Simulation summary

compound  case  theory  computed width of the largest electronic gap close to EF [eV]  computed gap between the highest occupied and lowest unoccupied levels [eV]  experimental value
chalcopyrite silver indium telluride  Mo-for-Ag substitution (Mo_Ag), on 1 of 8 sublattice sites  mTASK  0.412  0.000  undoped AgInTe2 (I-42d): band gap = 0.96 eV
Si2Se  nanosheet  r²SCAN+rVV10  0.249  0.249  -